DFT results

vdW-DF3-opt1 gives an ultrathin sheet of GeI2La2 an electron affinity (EA) of 4.63 eV.

HSE gives the (100) surface of AgInS2 (Pna21) (3.5 Å film) an electron affinity (EA) of 3.31 eV.

HSE predicts that the (100) surface of PbSn4Se5 (C2/m) (12.2 Å film) (remark: doubtful: the cells may differ in a second way, such as a distortion that only some of them made, so their differences needn't come from the stated change) has an electron affinity (EA) of 4.05 eV.

rVV10 gives an ultrathin sheet of PdS6Ti2 (P-1) (2 layers thick) an electron affinity (EA) of 5.43 eV.

rVV10 predicts that an ultrathin sheet of Bi2Sb4Se3Te6 (Cm) (1L) (remark: doubtful) has an electron affinity (EA) of 4.66 eV.

DFT-LDA gives an ultrathin sheet of Cl2GeY2 (R-3m) (3 layers thick) an electron affinity (EA) of 4.52 eV.

HSE gives the (10-10) surface plane of AlAs3Ga2 (P31m) (6.0 Å thin film) an electron affinity (EA) of 4.29 eV.

MS-PBEl predicts that the (010) surface of Ba2SiO2S2 (P21/m) (15.1 Å film) has an electron affinity (EA) of 1.57 eV.

r²SCAN+D3(BJ) gives an ultrathin sheet of Bi4SbScTe9 (Cm) (1L) (remark: doubtful) an electron affinity (EA) of 4.27 eV.

HISS+SOC gives an ultrathin sheet of AlGaSe3 (Cmc21) (1L) an electron affinity (EA) of 3.73 eV.

r²SCAN+D3(BJ) predicts that the (010) surface plane of As3Ga5PSb (Imm2) (6.1 Å thin film) has an electron affinity (EA) of 4.76 eV.

DFT-LDA predicts that the (010) surface plane of As4Ba2In2Sr (C2/m) (4.3 Å thin film) has an electron affinity (EA) of 2.39 eV.

TM predicts that the (11-20) surface of SnHgS2 (P-3m1) (3.6 Å film) has an electron affinity (EA) of 3.59 eV.

r²SCAN+D3(BJ)-ATM gives the (110) surface plane of N2NaTa (I-42d) (3.8 Å thin film) an electron affinity (EA) of 2.81 eV.

TASK gives the (010) surface plane of InScSe3Zn (P21/m) (5.8 Å thin film) an electron affinity (EA) of 2.93 eV.

N12-SX predicts that the (110) surface plane of CdPo (F-43m) (9.5 Å thin film) has an electron affinity (EA) of 3.70 eV.

rMS-RPBEl predicts that the (100) surface plane of ordered HgS0.4Te0.6 (I-4m2) (6.7 Å thin film) (remark: doubtful: the cell's symmetry or starting geometry may have kept it from a lower structure) has an electron affinity (EA) of 4.45 eV.

HISS gives the (11-20) surface plane of BaO3Pd (P63mc) (5.7 Å thin film) an electron affinity (EA) of 2.48 eV.

MGGAC predicts that the (010) surface plane of AlLiSe2 (Pna21) (12.4 Å thin film) has an electron affinity (EA) of 2.88 eV.

r²SCAN predicts that an ultrathin sheet of S3Se7Sn3Zr2 (Cm) (2 layers thick) (remark: doubtful) has an electron affinity (EA) of 6.01 eV.

HSE predicts that the (001) surface plane of rock-salt BrK (Fm-3m) (16.4 Å thin film) has an electron affinity (EA) of 1.31 eV. Measurements on BrK (Fm-3m) find an electron affinity of 0.9 eV (published photoelectric threshold minus luminescence-excitation gap).

rVV10 gives an ultrathin sheet of SbScSe2Te (Cm) (2 layers thick) (remark: doubtful) an electron affinity (EA) of 3.97 eV.

TASK gives the (110) surface plane of AsBSi2 (I-42d) (3.6 Å thin film) an electron affinity (EA) of 4.28 eV.

mBEEF predicts that the (010) surface plane of BrHK2S (P21/m) (7.2 Å thin film) has an electron affinity (EA) of 1.64 eV.

HSE gives the (100) surface of Cs2CuAuBr6 (I4/mmm) (11.3 Å film) an electron affinity (EA) of 4.91 eV.

HSE06+D3(BJ) predicts that an ultrathin sheet of Br2OV (Immm) (3 layers thick) (remark: doubtful: this k-mesh is coarse for a metal) has an electron affinity (EA) of 6.14 eV.

vdW-DF3-opt2 predicts that the (11-20) surface plane of NaSSeY (R3m) (4.0 Å thin film) has an electron affinity (EA) of 3.04 eV.

PBEsol+D3(BJ) gives the (010) surface plane of As2Ga5PSb2 (Cm) (8.2 Å thin film) an electron affinity (EA) of 3.86 eV.

MS-B86bl gives a (11-20) film of HgZnS2 (about 8 Å thick (on the ordered crystal's own axes)) an electron affinity (EA) of 4.12 eV.

rVV10 predicts that an ultrathin sheet of Se4SnTi (P2/c) (2 layers thick) has an electron affinity (EA) of 5.70 eV.

GGA-PBEsol predicts that the (010) surface plane of Bi2Cs2Pd (Cmcm) (15.1 Å thin film) has an electron affinity (EA) of 2.08 eV.

WC gives the (0001) surface plane of Ba3CrN3 (P63/m) (10.8 Å thin film) an electron affinity (EA) of 0.84 eV.